Computed values

| compound | space group | system | lab value | method | remark | result |
|---|---|---|---|---|---|---|
| cubic perovskite BaFeO3 | - | Ge(Fe), 1 in 7 | - | HSE06 | - | density of electronic states g(E) within roughly 0.4 eV on either side of the Fermi level 0.015 states/eV per atom; total spin magnetic moment of the cell 24 μB |
| YCo3 | C2/m, #12 | V(Co) (q = 0) (site 1 of 3), 36-atom cell | - | PBEsol | - | density of electronic states g(E) within roughly 0.4 eV on either side of the Fermi level 1.336 states/eV per atom; spin polarization near the Fermi level -53.92 %; total spin magnetic moment of the cell 28.34 μB; highest spin magnetic moment among all atomic sites 1.444 μB |
| double perovskite Cs2NaSbCl6 | Fm-3m, #225 | Na(i) (q = 0), 30-atom cell | - | r2SCAN | - | total spin magnetic moment of the cell 1 μB; highest spin magnetic moment among all atomic sites 0.370 μB |
| Ba3Mg2 | P4/mmm | (101) surface, 4.2 Å film | - | r2SCAN | - | work function Φ 2.6 eV |
| HgZn4Te5 | Imm2 | - | - | PBEsol | - | ΔE_f -0.3 eV atom⁻¹ |
| HfNi2Cu | I4/mmm, #139 | - | - | PBEsol | - | density of electronic states g(E) within roughly 0.4 eV on either side of the Fermi level 0.401 states/eV per atom |
| Hf2ZrTiN4 | P4/mmm, #123 | B(N) (next to 4 Hf and 2 Zr), 1 in 16 | - | MACE-MPA-0 (machine-learned potential) | - | substitution energy 2.0 eV |
| Ga4Se3Te3 | Cm, #8 | Ga(Te) (q = 0) (site 2 of 3), 30-atom cell | - | HSE06 | doubtful: a missing or small moment may come from starting with too little spin, or none | total spin magnetic moment of the cell 0.000 μB; highest spin magnetic moment among all atomic sites 0.000 μB |
| AgNi5Te8 | I-4m2, #119 | Ag(Te) (q = 0) (next to 4 Ni), 28-atom cell, from the pure elements | - | PBEsol | - | formation energy E_f 1.7 eV |
| BaSrZnAl (11-20) | R3m, #160 | 4.5 Å film | - | PBEsol | - | calculated band-gap energy 0.0 eV |
| A15 Nb3Te | - | - | - | MS-B86bl | - | density of electronic states g(E) within roughly 0.4 eV on either side of the Fermi level 0.519 states/eV per atom |
| TiPtSTe3 | P3m1, #156 | - | - | rVV10 | - | density of electronic states g(E) within roughly 0.4 eV on either side of the Fermi level 0.674 states/eV per atom; spin polarization near the Fermi level 19.23 %; highest spin magnetic moment among all atomic sites 0.222 μB |
| TiRu4Ge3 | I4/mmm, #139 | - | - | PBEsol | - | density of electronic states g(E) within roughly 0.4 eV on either side of the Fermi level 0.186 states/eV per atom |
| CsCdAs | P4/nmm, #129 | - | - | PET-OMAD-S (machine-learned potential) | - | volume per atom 31 Å3/atom |
| 3R-tungsten disulfide | - | 2D sheet, 1 layer | WS2 (R3m): ionisation energy 5.74 eV (film, 1 layer) | r2SCAN+D3(BJ) | - | ionisation energy 5.9 eV |
| Sr4Pt3Ga | Pmm2, #25 | Ga(Pt) (q = 0) (next to 2 Ga), 32-atom cell | - | BLYP | - | density of electronic states g(E) within roughly 0.4 eV on either side of the Fermi level 0.456 states/eV per atom |
| V15Rh | Pm-3m, #221 | C(i) (q = 0), 32-atom cell, V-rich | - | r2SCAN | - | formation energy E_f -0.9 eV |
| SnGe4 | Cm, #8 | V(Ge) (q = 0) (site 8 of 8), 30-atom cell, Ge-rich | - | LDA | doubtful: it includes the strain energy of another functional's geometry | formation energy E_f 2.0 eV |
| K2NaNbO4 | I-4 | - | - | PBEsol | - | volume per atom 19 Å3/atom |
| CdInGaO4 | Cm, #8 | H(O) (next to 2 Cd, 1 Ga and 1 In), 1 in 16 | - | PBEsol | - | substitution energy 3.1 eV |
| CdZn6Te7 | R3m, #160 | V(Te) (q = 0) (site 3 of 7), 42-atom cell, from the pure elements | - | LDA | doubtful: it includes the strain energy of another functional's geometry | formation energy E_f 3.7 eV |
| cobalt phosphoselenide | Pca21, #29 | - | - | r2SCAN | - | volume per atom 15 Å3/atom |
| Mg2Cd2SeTe3 | Amm2, #38 | - | - | LDA | - | incompressibility 48 GPa |
| SrMg3Cu | P21/m, #11 | - | - | PBEsol | - | incompressibility 34 GPa |
| Pb5SnTe6 | C2/m | (010) surface, 20.4 Å film | - | PBEsol | - | ionisation energy 4.5 eV |
| Zr5Rh4Cu | P4/mmm, #123 | - | - | HISS | - | calculated band-gap energy 0.0 eV |
| Cd2HgS3 (100) | Cmc21, #36 | 12.4 Å film | - | HSE06 | - | CBM depth below vacuum 4.3 eV |
| Au6Ag5In | Immm, #71 | - | - | PBEsol | - | ΔE_f -0.1 eV atom⁻¹ |
| Hf3ZrGaSi | C2 | - | - | PBEsol | - | incompressibility 133 GPa |
| W2Cr (101) | I4/mmm, #139 | 11.6 Å film | - | PBEsol | - | surface energy 4.0 J m⁻² |
| CdPbAsSb | Cc | - | - | r2SCAN | - | density of electronic states g(E) within roughly 0.4 eV on either side of the Fermi level 0.125 states/eV per atom |
| Rh3Co7 (110) | Amm2, #38 | 7.8 Å film | - | HISS | - | net magnetization 1.7 μ_B/atom |